Calculated properties

rigid-ion Morse (force field) predicts that normal spinel SnMg₂O₄ has a volume per atom of 11.6 Å3/atom.

WC gives tetragonal Nb₂TaB₂ (P4/mbm, #127) (+4.5% (001) biaxial strain) a computed band gap of 0.00 eV.

GGA-PBE predicts that tetragonal CaLi₂SiO₄ (I-42m, #121) (at 10 GPa) has a direction-averaged hole mass m_h (harmonic mean) of 1.774 m_0.

GGA-PBEsol predicts that monoclinic Al₂GaIn₂P₅ (Cm, #8) (remark: doubtful) has a conduction-band effective mass of 0.34 m_0.

revPBE predicts that Mn3Pt (P63/mmc) (+4.5% uniaxial strain along [1-100]) (remark: doubtful: it includes the strain energy of another functional's geometry) has an elastic strain energy of -2.756 meV/atom.

LDA predicts that orthorhombic Ti₃NbO₈ (Pmm2, #25) has a density of states within about 0.4 eV of the Fermi energy of 0.481 states/eV per atom.

GGA-PBE predicts that cubic Mn₃Si (Fm-3m, #225) (remark: doubtful) has a net magnetization of 0.25 Bohr magnetons per atom.

PET-OMat-S (machine-learned potential) predicts that rhombohedral ZnMgO₂ (R-3m, #166) ((0001) biaxial strain, ε_∥ = +1.5%, ε_⊥ = 0) (remark: without LO-TO splitting) has an ω_max(Γ) of 499 cm⁻¹.

r²SCAN gives rhombohedral GaIn₃Sb₄ (R3m, #160) (remark: without LO-TO splitting) an ω_max(Γ) of 207 cm⁻¹.

GGA-PBE gives cubic CoAgK₂F₆ (Fm-3m, #225) (-0.5% (001) biaxial strain) (remark: doubtful: the cells may differ in a second way, such as a distortion that only some of them made, so their differences needn't come from the stated change) a mean nearest-neighbor separation of 2.201 angstrom, a minimum distance from Ag to its nearest neighbors of 2.304 angstrom, a maximum first-shell bond length around silver of 2.323 angstrom and a perpendicular strain ε_⊥ along the (001) normal of 0.419 %.

GGA-PBE predicts that tetragonal Mn₉LaP₄ (I4/mcm, #140) has a volume per atom of 12.3 Å3/atom.

GGA-PBE gives cubic CeB₆ (Pm-3m, #221) (uniaxial strain ∥ [111]: +0.5%) (remark: doubtful) a density of states within about 0.2 eV of the Fermi energy of 0.757 states/eV per atom and a spin polarization P close to the Fermi level of 68.68 %.

SevenNet-l3i5 (machine-learned potential) gives tetragonal ZrHf₃O₈ (I-42m, #121) a volume per atom of 11.4 Å3/atom.

MACE-MPA-0 (machine-learned potential) predicts that Be2CrCo (Fm-3m) (remark: without LO-TO splitting) has an ω_max(Γ) of 524 cm⁻¹.

GGA-PBEsol predicts that cubic PtCs₂H₆ (Fm-3m, #225) has a polycrystalline shear modulus in the Voigt-Reuss-Hill approximation of 5.58 GPa, an E_Hill of 14.77 GPa, an elastic constant C11 of 21.27 GPa, an elastic constant C12 of 10.20 GPa and an elastic constant C44 of 5.62 GPa.

CHGNet 0.3.0 (machine-learned potential) gives monoclinic Ni₃CoSi₄ (Pm, #6) (uniaxial strain ∥ [010]: +2%) (remark: doubtful: it relaxed to a cell whose proportions differ from the given one's by over 8%) an elastic strain energy of 0.976 meV/atom and a stress along the uniaxial loading direction (positive for tension) of 1.460 GPa.

r²SCAN gives cubic ZnBa (Pm-3m, #221) a volume per atom of 34.4 Å3/atom.

MACE-MPA-0 (machine-learned potential) gives tetragonal Ru₂MoTi (P4/mmm, #123) (remark: without LO-TO splitting) an ω_max(Γ) of 267 cm⁻¹.

GW (G0W0@LDA) gives hexagonal MoWS₄ (P-6m2, #187) (+1% (0001) biaxial strain) a computed band gap of 1.24 eV. In experiments on unstrained MoWS4 (alloy, P63/mmc), the band gap is 1.4 eV (photoluminescence at ambient conditions).

GGA-PBEsol predicts that LiGaO2 (P41212) (on the lattice of LiInO2) has a lowest Γ-point phonon frequency excluding acoustic modes (imaginary reported as negative) of 102.2 cm⁻¹, an average high-frequency dielectric constant of 3.243, a directionally averaged long-wavelength refractive index of 1.801 and a refractive index difference n_e − n_o of -0.051. Measurements on unstrained LiGaO2 (Pna21) find an electronic permittivity of 3.017 (along c, ellipsometry) and a refractive index of 1.7702 (single crystal, at 410 nm, least principal value).

MACE-MPA-0 (machine-learned potential) predicts that trigonal CrMoC₂ (P-3m1, #164) has a ΔH_f of 0.04 eV/atom.

GGA-PBE predicts that tetragonal Pt₂NCl (P4₂, #77) has a crystallographic density D_x of 8.690 g/cm^3, a mean nearest-neighbor separation of 2.012 angstrom, a minimum distance from Cl to its nearest neighbors of 2.330 angstrom and a maximum first-shell bond length around chlorine of 2.488 angstrom.

r²SCAN gives tetragonal WRuO₅ (P4/mmm, #123) (remark: doubtful: it includes the strain energy of another functional's geometry) a ΔH_f of -1.45 eV/atom.

GGA-PBE gives monoclinic Au₂P₃ (C2/m, #12) a unit cell dimension a of 5.921 angstrom, a cell length b of 14.56 angstrom, a cell length c of 4.758 angstrom, a crystallographic density D_x of 8.283 g/cm^3, a mean nearest-neighbor separation of 2.281 angstrom and a β (conventional cell) of 107.9 degrees. In the lab, Au2P3 (C2/m) shows a = 5.863, b = 14.439, c = 4.674 Å (X-ray diffraction, on the paper's own axes).